Calculated properties

Ca3VO4 (Pm-3m), temperature: 300 | Boltzmann equation in r²SCAN+U (remark: without scattering by spins) | orientation-averaged phonon thermal conductivity at T = 300 K from r²SCAN+U Boltzmann transport calculations: 17.11 W m⁻¹ K⁻¹ | κ_lat along the lowest-conductivity axis (T = 300 K, BTE, r²SCAN+U): 17.11 W m⁻¹ K⁻¹ | κL,max/κL,min at 300 K from the r²SCAN+U phonon BTE: 1.00
HfTaTe (P4/nmm, no. 129) | r²SCAN, intrinsic part, bands filled at 300 K | σSH (r2SCAN, spin ∥ spin current): 23 ħ/e S/cm | intrinsic spin Hall conductivity calculated with r²SCAN: -24 ħ/e S/cm
AuVO3 (Fmmm, no. 69) | r2SCAN meta-GGA | shear modulus G: 15 GPa | E-modulus: 39 GPa
Pt6AsS11 (P2/m, no. 10) | r²SCAN, from the elastic constants | longitudinal elastic wave velocity of the polycrystalline aggregate: 3.48 km/s | vt (polycrystal): 1.96 km/s | θD from the elastic constants Cij: 210 K
Nd3ON2 (Immm, no. 71) | r2SCAN meta-GGA | bulk elastic modulus: 148 GPa
Sr7Sn2Bi2 (R-3m, no. 166) | r2SCAN meta-GGA | mean atomic volume: 41.9 Å^3/atom
HgZn5Si6As12 (I-4, no. 82) | r²SCANh | formation enthalpy: -0.26 eV per atom
Cs3In2BiAs2 (Cmce, no. 64) | r²SCAN+rVV10 | magnetization M: 0.00 Bohr magnetons per atom
Li5B4 (P-3m1, no. 164) | r2SCAN meta-GGA | formation enthalpy: -0.07 eV per atom
calcium zirconium oxide (R-3, no. 148) | r2SCAN meta-GGA | mean atomic volume: 13.7 Å^3/atom; vs measured: CaZrO3 (Pm-3m): volume = 12.99 Å³/atom (diffraction)
PtAuTe4 (P-3m1, no. 164) | r²SCAN+rVV10, from the Fermi surface | ⟨ωp⟩: 4.19 eV
Co4Sn6Te3S3(11-20) (R3, no. 146), spin-unpolarized | r2SCAN meta-GGA (remark: may be polar) | γ_surf: 0.86 J/m^2
Li2BaTb3ScTe6 (R3m) | r²SCAN, from the optical spectrum | Drude plasma frequency: 2.79 eV
Rb2HfO3 (Pnma) | r²SCAN0 | high-frequency dielectric constant ε∞: 2.47 | lowest optical phonon frequency ω_opt(Γ): 14 1/cm | top of the phonon spectrum at Γ with the LO–TO correction applied: 822 1/cm
B4CN2 (I41/amd, no. 141) | DFT (PBEsol) | mean atomic volume: 6.3 Å^3/atom
Mg2AlAsN4 (I-4, no. 82) | r²SCAN+rVV10 | magnetization M: 0.00 Bohr magnetons per atom
ZnSb2 (I4122) | r²SCAN+rVV10 | mean free path above which phonons carry half of the heat at 300 K (Boltzmann transport, r²SCAN): 37.7 nm | 4ph scattering rate Γ_4ph normalised by the total rate for heat-carrying modes at 300 K (BTE with r2SCAN force constants): 11.6 %
ThNi2Si2(103) (P4/nmm, no. 129), spin-unpolarized | r2SCAN meta-GGA | γ_surf: 1.79 J/m^2
Ba4Bi2Cd2O10(O2) (P1, no. 1), (010)-oriented surface | r2SCAN meta-GGA (remark: may be polar) | γ_surf: 0.80 J/m^2
Be2Nb2O7 (P-1, no. 2), temperature: 300 | HSE06 hybrid DFT | highest principal lattice thermal conductivity at 300 K from the Peierls–Boltzmann equation with the HSE06 hybrid functional: 11.16 W m⁻¹ K⁻¹ | average isotopically pure lattice thermal conductivity at 300 K (BTE, HSE06): 9.90 W m⁻¹ K⁻¹ | four-phonon scattering fraction for heat-carrying phonons at 300 K (BTE, HSE06): 8.7 % | MFP below which phonons contribute 50% of κ_lat at 300 K (HSE06, BTE): 51.8 nm | 300 K lattice thermal conductivity (LTC) along a from the Peierls–Boltzmann equation using HSE06: 9.41 W m⁻¹ K⁻¹ | lattice thermal conductivity κb at 300 K from HSE06 BTE calculations: 10.77 W m⁻¹ K⁻¹
ZnNiGe2O6 (R3), temperature: 300 | Boltzmann equation in r²SCAN+U | mean relative phonon linewidth at 300 K (BTE, r2SCAN+U): 1.55 % | relative contribution of phonon coherences to the lattice thermal conductivity at 300 K (BTE, r2SCAN+U): 2.90 %
silicon carbide (P-3m1, no. 164), carriers: holes | a model fitted to full electron-phonon transport (PBEsol, on bands fitted to HSE06's, with spin-orbit coupling) | maximum p-type power factor (direction-averaged, from a model fitted to full matrix elements): 39 μW/(cm K²)
copper(I) vanadate (I-42m, no. 121) | r²SCAN+U with independent particles and r²SCAN+U's gap, at long wavelengths | long-wavelength birefringence in the independent-particle approximation: 0.073 | zero-frequency IPA refractive index n(0): 3.28
Li3Pd2 (R-3m, no. 166) | r2SCAN meta-GGA | electron-phonon resistivity at 300 K: 9.2 uOhm cm
BiGeTe3 (Cmc21, no. 36), temperature: 900, bands: hse06, doping: 20 | Boltzmann transport in two models of scattering (r²SCAN's bands fitted to HSE06's, with spin-orbit coupling) | two-signed Seebeck coefficient S (T = 900 K): 0.0 μV/K
Ag3Au2Sb (P-62m, no. 189) | r²SCAN+rVV10, from the Fermi surface | ⟨ωp⟩: 6.48 eV
Li2NiAl4 (Cmcm, no. 63) | r2SCAN meta-GGA | shear modulus G: 50 GPa | E-modulus: 122 GPa
La3Si6N11 (P4bm, no. 100) | r2SCAN meta-GGA | mass density: 4.87 g/cm³ | formation energy with respect to competing phases: -29 meV atom⁻¹ | cohesive energy per atom: 6.15 eV per atom
Na2SnGeI3Br3(001) (P21/m, no. 11) | r²SCAN+rVV10 | γ_surf: 0.15 J/m^2
delafossite copper scandium oxide (R-3m, no. 166), temperature: 300 | Boltzmann equation in the hybrid HSE06 | highest-to-lowest directional ratio of lattice thermal conductivity κl at 300 K obtained by solving the BTE with HSE06: 1.85 | avg. phonon linewidth/frequency (300 K, BTE, HSE06): 1.18 % | relative weight of the Wigner coherence term in κ_lat at 300 K (BTE with the HSE06 hybrid functional): 0.46 %
CaSnBi2 (I-42d, no. 122) | r²SCAN+rVV10 | mass density: 6.21 g/cm³ | formation energy with respect to competing phases: 255 meV atom⁻¹ | cohesive energy per atom: 2.90 eV per atom | D(EF): 0.00 per eV per atom
Ni3PtAl4 (P4/mmm, no. 123) | r2SCAN meta-GGA | formation enthalpy: -0.75 eV per atom